potassium hexachlorotantalate(IV) (K2TaCl6) (Fm-3m), +2% strain applied along the [110] axis by PBEsol => average DOS within approximately ±0.2 eV of the Fermi level 0.786 states/eV per atom, E_strain 0.348 meV atom⁻¹, uniaxial normal stress (compression negative) 0.400 GPa
PtPdNi2Si4 (Pm), +2.4% (010) biaxial strain by PBE => average DOS within approximately ±0.2 eV of the Fermi level 0.305 states/eV per atom
PtPdAu2 (P2/m), +1.5% uniaxial strain along [100] by PBEsol => E_strain 1.892 meV atom⁻¹, uniaxial normal stress (compression negative) 2.429 GPa
Nd4NiGa18 (I4/mmm) by PBE => unit cell dimension a 4.405 Å, unit cell dimension c 46.96 Å
Ti2SSe3 (P3m1) by LDA => mean atomic volume 19.2 A^3/atom
Ta2W2CN (P2/m), +0.75% strain applied along the [100] axis by PBEsol => mean atomic volume 12.8 A^3/atom
rhombohedral BiFeO3 (R3c) by PBE => unit cell dimension a 5.629 Å, unit cell dimension c 14.03 Å, theoretical density 8.095 g/cm3, mean nearest-neighbour (NN) spacing 2.033 Å; vs lab value: a = 5.578, c = 13.868 Å (rhombohedrally distorted perovskite, hexagonal setting), density = 8.33 g/cm³ (rhombohedral R3c, powder, X-ray density, XRD Rietveld)
ordered W0.5Mo0.5Se2 (P-3m1), +1.5% (0001) biaxial strain by HSE06@PBE => theoretical E_gap 1.27 eV; vs lab value: W0.5Mo0.5Se2 (monolayer, P63/mmc): optical gap = 1.57 eV (monolayer, 300 K, photoluminescence)
Ba2ScNbO6 (P4/mmm) by PBE => mean atomic volume 14.4 A^3/atom
NaAsSe2 (R-3m) by PET-OMat-S (machine-learned potential) => arithmetic mean of the Voigt and Reuss shear moduli 23.54 GPa, aggregate Young's modulus Y (VRH) 58.94 GPa, elastic tensor component C11 83.41 GPa, elastic tensor component C12 23.30 GPa, elastic tensor component C13 22.77 GPa, elastic tensor component C33 57.19 GPa
WGeSiO6 (P2) by r2SCAN (remark: doubtful: it includes the strain energy of another functional's geometry) => E_f -2.12 eV per atom
K2AgNbS4 (Fddd) by revPBE (remark: doubtful) => m_e* 2.13 m_e
Sr4V2CO9 (Imm2) by PBE+U => mean atomic volume 14.3 A^3/atom
Ag3Cu3Sn2 (Pmm2), +1% (001) biaxial strain by PET-OMAD-S (machine-learned potential) => E_strain 0.632 meV atom⁻¹, average in-plane stress (tensile positive) 0.793 GPa
Ba2HfPbO6 (P4/mmm) by PW91 (remark: doubtful) => directionally averaged hole effective mass (harmonic mean) 1.092 m_e
Mg2CdZnO4 (C2/m) by MACE-MPA-0 (machine-learned potential) => incompressibility 143 GPa
A15 Nb3Ga by PBEsol => average DOS within approximately ±0.2 eV of the Fermi level 1.437 states/eV per atom
Cs2HgSe (Fm-3m) by PBE+D3(BJ) => lowest optical phonon frequency at Γ (imaginary shown as negative) 41.06 cm^-1, one-third of the trace of the high-frequency dielectric tensor 6.324, isotropically averaged refractive index n(λ → ∞) 2.515, extraordinary minus ordinary refractive index 0.000
TiO2 (P42/nmc) by PBE => m_e* 0.77 m_e; vs lab value: TiO2 (anatase, I41/amd): electron mass = 1 m_e (smallest effective mass, slightly oxygen-deficient)
silver sulfide (Ag2S) (Cmcm), initial space group P21/c by PBE (remark: doubtful: it includes the strain energy of another functional's geometry) => relative total energy (Cmcm phase taken as zero) 0.30 meV atom⁻¹
TlMnW2O8 (P2/c) by PBE+U => unit cell dimension a 10.37 Å, lattice parameter b 6.004 Å, unit cell dimension c 5.198 Å, angle β between the conventional lattice vectors a and c 92.00 °
Ga7P6As (Imm2), -1% uniaxial strain along [100] by PBE => longest center-to-vertex distance in the Ga coordination polyhedron 2.469 Å, average Poisson strain 0.211 %
ordered Cd0.75Zn0.25S (Pm), -1% (001) biaxial strain by HSE06@PBE => theoretical E_gap 2.18 eV
wurtzite boron nitride by LAK => mean atomic volume 6.0 A^3/atom; vs lab value: BN (F-43m): volume = 5.91 Å³/atom (diffraction)
SnGe10Si (Pm), applied [001]–[010] shear of +0.75% by r2SCAN (remark: doubtful: the gap is so narrow that the bands may be crossed or inverted) => theoretical E_gap 0.06 eV
BAlN2 (P-4m2), -1% (001) biaxial strain by PBEsol => mean atomic volume 8.0 A^3/atom
thortveitite-type indium germanate, -0.5% strain applied along the [001] axis by PBEsol => theoretical E_gap 2.00 eV; vs lab value: unstrained In2Ge2O7 (C2/m): band gap = 4.43 eV
KYSn2O6 (Amm2) by r2SCAN => theoretical E_gap 2.24 eV
Hg2MgSTe2 (Imm2) by TASK => directionally averaged hole effective mass (harmonic mean) 0.238 m_e
ordered Sc0.5In0.5N (Pmn21) by r2SCAN+D3(BJ) => ε_s 11.6
Ga5AlN6 (P3m1), -0.5% strain applied along the [11-20] axis by GFN1-xTB (tight binding) => E_strain 0.146 meV atom⁻¹, uniaxial normal stress (compression negative) -0.733 GPa
MgZnO2 (P3m1), +2% biaxial strain in the (0001) plane by PBEsol+D3 (remark: doubtful: it relaxed to a cell whose proportions differ from the given one's by over 8%) => mean atomic volume 10.6 A^3/atom